We ran RPBE on tetragonal ordered AlP$_{0.5}$As$_{0.5}$ (P-4m2, No. 115) and found that its volume is 22.6 Å³/atom. We ran r²SCAN on hexagonal B$_{2}$Ir$_{3}$La (P6/mmm, No. 191) and found that its ρ(300 K) is 58.3 μΩ-cm. When tetragonal Ga$_{3}$NP$_{2}$ (I-4m2, No. 119) (+1.5% biaxial strain in the (001) plane) is calculated with GGA-PBEsol, the calculated band gap E$_{g}$ is 0.33 eV. When α-AgGaO2 (R-3m) is calculated with GGA-PBEsol, the incompressibility is 156 GPa. Experimentally, it has a bulk modulus of 172 GPa (delafossite, powder, high-pressure X-ray diffraction). When Sr3MgO4 (Pm-3m) is calculated with PBE+D3(BJ), the calculated band gap E$_{g}$ is 2.02 eV. When LiPt5 (P6/mmm) is calculated with r²SCAN, the DOS within ~0.2 eV of E$_{F}$ is 0.627 states/eV per atom, the isotropic shear modulus μ (Hill approximation) is 72.68 GPa, the modulus of elasticity (Hill average) is 192.0 GPa, the elastic constant C$_{11}$ is 245.5 GPa, the elastic constant C$_{12}$ is 118.2 GPa and the elastic constant C$_{13}$ is 129.4 GPa. We ran GGA-PBEsol on rhombohedral zinc silicon nitride (R-3m, No. 166) and found that its incompressibility is 253 GPa. When rock salt scandium nitride (+1% uniaxial strain along [001]) is calculated with GGA-PBEsol, the DOS within ~0.2 eV of E$_{F}$ is 0.029 states/eV per atom, the ΔE vs. the undeformed cell is 1.291 meV atom⁻¹ and the axial stress under uniaxial loading (tensile positive) is 3.613 GPa.